At the GGA-PBEsol level, NaCuBrI in P3m1 (remark: doubtful) shows a hole mass (harmonic mean over directions) of 0.554 m_e. According to r²SCAN, MgCaRb₂Sb₂ in No. 115 (remark: doubtful) has a hole mass (harmonic mean over directions) of 0.888 m_e. According to r2SCAN+D3(BJ), C₆H₈Te₄ in No. 1 (at 4 GPa) has a hole mass (harmonic mean over directions) of 0.897 m_e. According to BEEF-vdW, C₁₀H₈N₂ in No. 14 (at 4.5 GPa) (remark: doubtful) has a hole mass (harmonic mean over directions) of 2.828 m_e. According to mBEEF, BeAsP in No. 33 has a hole mass (harmonic mean over directions) of 0.592 m_e. According to HSE06, PdRbCsH₄ in No. 119 (remark: doubtful) has a hole mass (harmonic mean over directions) of 8.173 m_e. According to MGGAC, Y₂SeH₄ in No. 166 has a hole mass (harmonic mean over directions) of 0.177 m_e. At the LAK level, In₃Ra₂BaSi₃H₃ in No. 146 shows a hole mass (harmonic mean over directions) of 0.150 m_e. At the r²SCAN level, chalcopyrite copper gallium telluride in No. 122 (+1% uniaxial strain along [110]) shows a hole mass (harmonic mean over directions) of 0.167 m_e, an energy relative to the unstrained cell of 0.630 meV/atom and a uniaxial stress, positive in tension of 0.739 GPa. As measured, CuGaTe2 (I-42d) has a hole mass of 0.65 m_e (powder, doped, 300 K, density-of-states mass from measured Seebeck and Hall data). At the vdW-DF level, gallium(II) sulfide (GaS) in No. 166 shows a hole mass (harmonic mean over directions) of 0.505 m_e. At the HSE06 level, MnCa₂SbO₆ in No. 12 (+1.2% shear strain between [001] and [010]) (remark: not the ground state) shows a hole mass (harmonic mean over directions) of 1.118 m_e, a largest spin moment on one atom of 3.477 μB, an energy relative to the unstrained cell of 0.470 meV/atom and a shear stress of 1.062 GPa. At the TASK level, Se₂S in No. 1 (remark: doubtful) shows a hole mass (harmonic mean over directions) of 2.082 m_e. According to rVV10, C₃H₅AuClN in No. 11 has a hole mass (harmonic mean over directions) of 3.311 m_e, a shear modulus (Hill average) of 4.43 GPa, a Young's modulus (Hill average) of 11.95 GPa and a Poisson's ratio (Hill average) of 0.348. According to HLE16, Cs₂TeO₂F₄ in No. 139 (remark: doubtful) has a hole mass (harmonic mean over directions) of 6.975 m_e. According to r2SCAN+rVV10, SrAsH in No. 160 (+1.5% biaxial strain in the (0001) plane, other dimensions held) has a hole mass (harmonic mean over directions) of 0.287 m_e, a median energy of the optical transitions of 4.538 eV, an energy relative to the unstrained cell of 2.692 meV/atom and a mean in-plane stress, positive in tension of 1.346 GPa. At the r²SCAN level, Cd₃BeMg₂Se₆ in No. 156 shows a hole mass (harmonic mean over directions) of 0.414 m_e. At the r²SCAN level, ZrTi2Pt3Si3 in P3m1 shows a hole mass (harmonic mean over directions) of 0.625 m_e. At the r²SCAN level, Mo₄ZrHfO₁₆ in No. 5 (at 5 GPa) shows a hole mass (harmonic mean over directions) of 1.908 m_e. According to rVV10, C3H6N8O6 in P-1 (at 2 GPa) (remark: doubtful: the cell isn't fully relaxed) has a hole mass (harmonic mean over directions) of 3.888 m_e. According to LDA, krypton (Kr) in No. 194 (+2% uniaxial strain along [1-100], other dimensions held) has a hole mass (harmonic mean over directions) of 1.545 m_e. According to BEEF-vdW, Sr₃BaO₃ in No. 44 (+1% biaxial strain in the (001) plane) has a hole mass (harmonic mean over directions) of 0.561 m_e. At the r2SCAN+D3(BJ) level, C₄H₅Cl₃O₃ in No. 2 (at 6 GPa) shows a hole mass (harmonic mean over directions) of 2.742 m_e. At the LDA level, MnMgSe₂ in No. 115 (+2% biaxial strain in the (001) plane) shows a hole mass (harmonic mean over directions) of 0.348 m_e, a largest spin moment on one atom of 4.144 μB, a magnetocrystalline anisotropy (positive for an easy axis) of 0.036 meV/atom, a magnetocrystalline anisotropy per volume (positive for an easy axis) of 0.229 MJ/m³ and an orbital moment of the most magnetic element of 0.018 μB. According to r²SCAN, TiSiC₂ in No. 186 (-1.5% uniaxial strain along [11-20]) has a hole mass (harmonic mean over directions) of 1.448 m_e, an energy relative to the unstrained cell of 2.630 meV/atom and a uniaxial stress, positive in tension of -4.799 GPa. According to r²SCAN, Cd₆OTe₅ in No. 156 has a hole mass (harmonic mean over directions) of 0.206 m_e. At the TASK level, C₇H₄NiO₂S₇ in No. 15 (at 2 GPa) (remark: doubtful) shows a hole mass (harmonic mean over directions) of 4.550 m_e. At the r2SCAN+D3(BJ) level, H₂AlCl₅ in No. 1 (remark: doubtful) shows a hole mass (harmonic mean over directions) of 4.656 m_e. At the r2SCAN+D3(BJ) level, C₂₆H₈I₂F₁₄N₂O₄ in No. 2 (remark: doubtful) shows a hole mass (harmonic mean over directions) of 4.851 m_e. At the r2SCAN+rVV10 level, C6H4F8N2O6 in P-1 (+1.6% biaxial strain in the (100) plane, other dimensions held) (remark: doubtful) shows a hole mass (harmonic mean over directions) of 5.949 m_e. At the SCAN+rVV10 level, TaYNiSrO₆ in No. 216 shows a hole mass (harmonic mean over directions) of 0.715 m_e and a largest spin moment on one atom of 1.672 μB. According to r2SCAN+D3(BJ), C₇H₆N₄Se₃ in No. 2 has a hole mass (harmonic mean over directions) of 3.354 m_e. According to mBJ, cesium iodate (CsIO₃) in No. 160 (-2.4% biaxial strain in the (0001) plane) has a hole mass (harmonic mean over directions) of 0.901 m_e.